Computed values

Formula; Space group; System; Theory; Remark; Result; experiment
In2BiSbSe4; C2/m; -; PBEsol; -; "calculated density 6.836 g/cc; mean nearest-neighbour distance 2.947 Å; lattice constant a 14.19 Å; unit-cell edge length b 4.192 Å; cell length c 7.260 Å; angle β between the conventional lattice vectors a and c 99.79 °"; -
W6ReMo intermetallic; P2/m; superlattice with 2/2 periodicity; revPBE; -; computed band gap 0.00 eV; -
SnSeTe; -; sheet; PBE; -; density of states within about 0.2 eV of the Fermi energy 0.409 states/eV per atom; -
rock-salt AgCl; Fm-3m; -; PBEsol; -; static k value 12.4; static permittivity 11.2 (293 K, at 10 kHz)
NbTaO4F2; P4/mmm; superlattice with 1/1 periodicity; GW (G0W0@PBE); -; computed band gap 2.47 eV; -
strontium zinc nitride (SrZn2N2); P-3m1; -; PBE; -; directional harmonic mean hole mass ⟨1/mh*⟩⁻¹ 0.195 mₑ; -
LuScPBi; P2/m; superlattice with 1/1 periodicity; PET-OMat-S (machine-learned potential); -; volume per atom 23.9 Å³ per atom; -
gallium selenide (GaSe); -; free-standing 2D crystal, 2L, θ = 180°, Se-over-hollow registry; r2SCAN+D3(BJ); -; "lattice constant a 3.754 Å; mean nearest-neighbour distance 2.445 Å; height difference Δz between the highest and lowest atoms 12.76 Å; spacing d between monolayer centers in the bilayer 8.015 Å"; -
WSSe; P-6m2; -; PET-OMAD-S+D3(BJ) (machine-learned potential); -; ΔEf -0.79 eV/atom; -
Ti2ZrHfSi2Ge2; Pm; superlattice with 2/2 periodicity; r2SCAN; -; density of states within about 0.4 eV of the Fermi energy 0.338 states/eV per atom; -
WSTe; -; sheet; PBE; -; computed band gap 1.18 eV; -
HCaOCl; P6_3mc; -; r2SCAN+D3(BJ); -; electron effective mass m* 0.42 mₑ; -
cesium copper sulfide (CsCuS2); Cmcm; -; r2SCAN; doubtful; directional harmonic mean hole mass ⟨1/mh*⟩⁻¹ 2.415 mₑ; -
PbBr2; -; sheet, two layers, parallel, Br over Br; rev-vdW-DF2; -; ionization potential (IP) 7.11 eV; -
Nb2CN; Pmm2; -; r2SCAN+SOC; -; density of states within about 0.4 eV of the Fermi energy 0.506 states/eV per atom; -
FeCoPtNi intermetallic; R3m; -; PBE; -; volume per atom 12.7 Å³ per atom; -
iron bromide (FeBr2); -; free-standing 2D crystal, bilayer, parallel stacking, Br over Br; r2SCAN+rVV10; -; total magnetic moment per atom 1.33 μB/atom; -
wurtzite HgTe; P6_3mc; -; WC; -; volume per atom 34.9 Å³ per atom; HgTe (F-43m): volume 34.01 Å³/atom (diffraction)
CaBaNCl; R3m; -; PET-MAD-S 1.6+D3(BJ) (machine-learned potential); -; "Voigt–Reuss–Hill shear modulus 29.89 GPa; VRH-averaged elastic modulus E 75.17 GPa; c11 88.49 GPa; c12 31.05 GPa; c13 31.05 GPa; c33 102.4 GPa"; -
ZrTiN2; P4/nmm; 4 + 4 superlattice; PBE; -; volume per atom 11.0 Å³ per atom; -
zirconium niobium nitride (ZrNbN2); P4/mmm; -; WC; -; density of states within about 0.4 eV of the Fermi energy 0.447 states/eV per atom; -
MnFeS2O8; C2/m; 1 + 1 superlattice; PBE; -; volume per atom 12.3 Å³ per atom; -
Ru; Fm-3m; -; PET-OMAD-S (machine-learned potential); -; volume per atom 13.4 Å³ per atom; Ru (P63/mmc): volume 13.57 Å³/atom (diffraction)
SbAsSSeI2; P2_1; superlattice with 2/2 periodicity; optB88-vdW; doubtful; directional harmonic mean hole mass ⟨1/mh*⟩⁻¹ 0.521 mₑ; -
CoPd intermetallic; P-6m2; superlattice with 3/3 periodicity; PBEsol; -; total magnetic moment per atom 1.03 μB/atom; CoPd (alloy, Fm-3m): saturation moment per atom 1.165 μB (magnetic induction)
Ga2TeSe; -; free-standing 2D crystal, 2L, θ = 180°, Te-over-hollow registry; LDA; -; interlayer binding energy Eb of the two sheets 0.163 J/m²; -
PtPdGeSi; Pm; superlattice with 2/2 periodicity; r2SCAN; doubtful: it includes the strain energy of another functional's geometry; ΔEf -0.52 eV/atom; -
TaVCN; Pmm2; 2 + 2 superlattice; PBEsol; -; "calculated density 10.76 g/cc; mean nearest-neighbour distance 2.126 Å; lattice constant a 2.895 Å; unit-cell edge length b 11.04 Å; cell length c 4.983 Å; mean bond length at the N site for 6-fold coordination 2.164 Å"; -
SnZrHfSiO8; I-4m2; superlattice with 1/1 periodicity; r2SCAN; -; electron effective mass m* 0.69 mₑ; -
GeSnSSe; P4/mmm; -; LDA; -; "calculated density 5.654 g/cc; mean nearest-neighbour distance 2.787 Å; lattice constant a 3.991 Å; cell length c 5.575 Å; mean bond length at the Ge site for 6-fold coordination 2.811 Å"; -
aluminum nitride (AlN); -; -; PBEsol; -; "average electronic part of the relative permittivity 4.563; polarization-averaged long-wavelength refractive index 2.136; birefringence (ne − no) 0.054"; electronic permittivity 4.6, refractive index 2.2 (wurtzite, 300 K)
Heusler FeCo2Ge; -; -; r2SCAN; -; total magnetic moment per atom 1.50 μB/atom; saturation moment per atom 1.42 μB (polycrystal, saturation magnetisation at 5 K)